First-principles data

Crystal	Symmetry	Case	Functional	Result	experimental value
WMoS2Se2	P-6m2	-	r2SCAN+rVV10	calculated largest eigenvalue gap in the neighborhood of the Fermi level 0.649 eV; calculated energy separation between the highest filled and lowest empty states 0.649 eV	WMoS2Se2 (alloy, P63/mmc): optical gap 1.74 eV (nanostructure, UV-Vis absorbance)
TlBiSeTe	R3m	(11-20) surface, t_film = 8.7 Å	PBE	ionization potential (IP) 4.56 eV	-
Re2CrMoO12	I4/mmm	-	PBEsol	E_f -1.71 eV per atom	-
NbC	F-43m	(110) surface, 8.6 Å film	rSCAN	density of states within about 0.2 eV of the Fermi energy 0.336 states/eV per atom	-